DFT results

When rock-salt SbSc (Fm-3m, cubic) is calculated with AM05, the elastic stiffness constant C44 is 22.49 GPa, the ν (Hill average) is 0.280, the aggregate compressional wave velocity V_P is 4.621 km s⁻¹, the shear sound speed (polycrystalline) is 2.555 km s⁻¹ and the elastic-constant Debye temperature T_D is 292.1 K.

When L10 PdZn (P4/mmm, tetragonal) is calculated with PET-OMAD-S (machine-learned potential), the elastic stiffness constant C44 is 84.65 GPa, the ν (Hill average) is 0.330, the aggregate compressional wave velocity V_P is 4.711 km s⁻¹, the shear sound speed (polycrystalline) is 2.371 km s⁻¹ and the elastic-constant Debye temperature T_D is 330.8 K.

We ran MACE-MPA-0 (machine-learned potential) on GePt2Si (P4mm, tetragonal) and found that its elastic stiffness constant C44 is 50.94 GPa, its ν (Hill average) is 0.352, its aggregate compressional wave velocity V_P is 4.392 km s⁻¹, its shear sound speed (polycrystalline) is 2.100 km s⁻¹ and its elastic-constant Debye temperature T_D is 283.3 K.

Experimentally, CdS (P63mc) at ambient pressure has a Poisson's ratio of 0.38, a longitudinal speed of sound of 4.25 km/s (single crystal, low temperature, resonant Brillouin scattering), a transverse speed of sound of 1.76 km/s and a Debye temperature of 210 K (300 K). We ran DFT-PBEsol on zinc-blende CdS (F-43m, cubic) (at 4 GPa) and found that its elastic stiffness constant C44 is 22.52 GPa, its ν (Hill average) is 0.415, its aggregate compressional wave velocity V_P is 4.390 km s⁻¹, its shear sound speed (polycrystalline) is 1.671 km s⁻¹ and its elastic-constant Debye temperature T_D is 197.1 K.

We ran MACE-MPA-0 (machine-learned potential) on AlIrTi (I4mm, tetragonal) and found that its elastic stiffness constant C44 is 75.14 GPa, its ν (Hill average) is 0.311, its aggregate compressional wave velocity V_P is 5.233 km s⁻¹, its shear sound speed (polycrystalline) is 2.741 km s⁻¹ and its elastic-constant Debye temperature T_D is 368.9 K.

When BGaP2 (P3m1, trigonal) is calculated with PET-OMat-S (machine-learned potential), the elastic stiffness constant C44 is 68.48 GPa, the ν (Hill average) is 0.208, the empirical-model Hv is 11.16 GPa, the aggregate compressional wave velocity V_P is 7.370 km s⁻¹, the shear sound speed (polycrystalline) is 4.474 km s⁻¹ and the elastic-constant Debye temperature T_D is 583.9 K.

When AlNiRuTa (P4mm, tetragonal) is calculated with MACE-MPA-0 (machine-learned potential) (remark: doubtful: it relaxed to a cell whose proportions differ from the given one's by over 8%), the elastic stiffness constant C44 is 86.82 GPa, the ν (Hill average) is 0.335, the aggregate compressional wave velocity V_P is 5.322 km s⁻¹, the shear sound speed (polycrystalline) is 2.654 km s⁻¹ and the elastic-constant Debye temperature T_D is 367.2 K.

When KS2Y (R-3m, rhombohedral) is calculated with PET-OMAD-S (machine-learned potential), the elastic stiffness constant C44 is 27.22 GPa, the ν (Hill average) is 0.231, the aggregate compressional wave velocity V_P is 5.092 km s⁻¹, the shear sound speed (polycrystalline) is 3.012 km s⁻¹ and the elastic-constant Debye temperature T_D is 339.7 K.

We ran PET-OMAD-S (machine-learned potential) on rutile O2Os (at 7.5 GPa) and found that its elastic stiffness constant C44 is 86.81 GPa and its ν (Hill average) is 0.393.

In experiments on GeO2 (P42/mnm), the C44 is 161.5 GPa (single crystal, ultrasonics), the Poisson's ratio is 0.26 (tetragonal), the longitudinal speed of sound is 8.56 km/s (rutile, 298 K), the transverse speed of sound is 4.902 km/s (rutile, 293 K, Hill average of single-crystal elastic constants, ultrasonic pulse) and the Debye temperature is 773.3 K (rutile, 293 K, from elastic constants, Hill average of single-crystal elastic constants, ultrasonic pulse). We ran PET-OMAD-S (machine-learned potential) on rutile GeO2 and found that its elastic stiffness constant C44 is 145.6 GPa, its maximum zone-centre phonon frequency ω_max of the modelled cell is 809.6 1/cm, its ν (Hill average) is 0.263, its aggregate compressional wave velocity V_P is 8.050 km s⁻¹, its shear sound speed (polycrystalline) is 4.563 km s⁻¹ and its elastic-constant Debye temperature T_D is 715.2 K.

As measured, BaIr2P2 (I4/mmm) has a Debye temperature of 292 K (ThCr2Si2-type tetragonal, ceramic, calorimetric, low-temperature specific heat). When BaIr2P2 (I4/mmm, tetragonal) is calculated with PET-OMAD-S (machine-learned potential), the elastic stiffness constant C44 is 39.32 GPa, the ν (Hill average) is 0.260, the aggregate compressional wave velocity V_P is 4.155 km s⁻¹, the shear sound speed (polycrystalline) is 2.366 km s⁻¹ and the elastic-constant Debye temperature T_D is 291.1 K.

We ran PET-OMAD-S (machine-learned potential) on PbSSeSn (R3m, rhombohedral) and found that its elastic stiffness constant C44 is 44.66 GPa, its ν (Hill average) is 0.298, its aggregate compressional wave velocity V_P is 3.498 km s⁻¹, its shear sound speed (polycrystalline) is 1.877 km s⁻¹ and its elastic-constant Debye temperature T_D is 210.7 K.

We ran DFT-PBEsol on rock-salt SrTe (Fm-3m, cubic) and found that its elastic stiffness constant C44 is 14.74 GPa, its ν (Hill average) is 0.246, its aggregate compressional wave velocity V_P is 3.620 km s⁻¹, its shear sound speed (polycrystalline) is 2.100 km s⁻¹ and its elastic-constant Debye temperature T_D is 209.8 K.

We ran PET-OMat-S (machine-learned potential) on GeNbSi3W (P4mm, tetragonal) and found that its elastic stiffness constant C44 is 149.4 GPa, its ν (Hill average) is 0.209, its aggregate compressional wave velocity V_P is 6.512 km s⁻¹, its shear sound speed (polycrystalline) is 3.948 km s⁻¹ and its elastic-constant Debye temperature T_D is 531.0 K.

When NiSiTa (F-43m, cubic) is calculated with DFT-PBEsol, the elastic stiffness constant C44 is 80.47 GPa, the ν (Hill average) is 0.328, the aggregate compressional wave velocity V_P is 5.529 km s⁻¹, the shear sound speed (polycrystalline) is 2.799 km s⁻¹ and the elastic-constant Debye temperature T_D is 381.1 K.

We ran PET-OMAD-S (machine-learned potential) on α-alane (AlH3) (at 6 GPa) and found that its elastic stiffness constant C44 is 60.58 GPa, its ν (Hill average) is 0.189, its aggregate compressional wave velocity V_P is 8.514 km s⁻¹, its shear sound speed (polycrystalline) is 5.271 km s⁻¹ and its elastic-constant Debye temperature T_D is 901.5 K.